Calculated properties

* Sn2GeSi (P3m1, no. 156): r²SCAN unit-cell edge length a 4.268 Å, unit cell dimension c 14.17 Å
* perovskite calcium ruthenium trioxide (100), 5.5 Å thick layer: MACE-MPA-0 (machine-learned potential) specific surface energy 1.13 J/m^2
* rutile-type cobalt fluoride, neutral F self-interstitial, calculated in a cell of 24 atoms: GGA-PBEsol maximum displacement of a host atom from its unrelaxed position 0.469 Å
* Ca3AsPO8 (R3m): r²SCAN atomic volume 12.1 Å³/atom
* MnP-type palladium monosilicide (010), 6.9 Å thick layer: GGA-PBEsol ⟨d_NN⟩ 2.374 Å, film thickness measured between the outermost atomic centers 4.941 Å, min. internuclear distance 2.348 Å
* In4Te2SeS, isolated sheet: r²SCAN (remark: doubtful: it includes the strain energy of another functional's geometry) mixing enthalpy ΔH_mix with respect to In2TeSe and In2TeS in the same 2D structure -0.458 meV atom⁻¹
* GdTh2Fe9 (R3m): PET-OMat-S (machine-learned potential) bulk modulus B_0 92 GPa
* KFeCl3 (001) (Pnma, no. 62), 21.3 Å thick layer: PET-OMat-S (machine-learned potential) specific surface energy 0.20 J/m^2
* Ti2Ga (P63/mmc), (10-10) surface, 11.6 Å film: GGA-PBEsol ⟨d_NN⟩ 2.595 Å, film thickness measured between the outermost atomic centers 10.39 Å, min. internuclear distance 2.555 Å
* orthorhombic tridymite (SiO2) (C2221): Vashishta (force field) atomic volume 14.4 Å³/atom; vs experimental value: volume = 15.08 Å³/atom (diffraction)
* rock-salt nickel(II) oxide (001), 4.1 Å thick layer: GGA-PBEsol (remark: not the ground state) specific surface energy 0.70 J/m^2
* Ge3N4 (I-43d): GGA-PBEsol empirical Vickers hardness estimate 15.09 GPa, polycrystalline longitudinal sound velocity 7.476 km/s, transverse acoustic velocity v_T in polycrystalline form 4.168 km/s, Debye temperature derived from elastic moduli 615.8 K; vs experimental value: Ge3N4 (Fd-3m): nanoindentation hardness = 31 GPa (polycrystal, nanoindentation)
* Mg4SnSiO8 (F-43m): PBEsol+D3(BJ) (remark: doubtful) hole effective mass (harmonic mean over directions) 3.369 m_0
* rock-salt titanium mononitride: r²SCAN density of states N(E) averaged over approximately E_F ± 0.2 eV 0.409 states/eV per atom, average Fermi velocity 7.273 10⁵ m/s
* PtCdSb3 (I4mm, no. 107): PBE+D3(BJ) theoretical bandgap energy 0.00 eV
* boron nitride (Fmm2, no. 42): non-SCC DFTB+LJ (tight binding) theoretical bandgap energy 3.72 eV; vs experimental value: BN (hexagonal, P63/mmc): band gap = 5.97 eV (single crystal)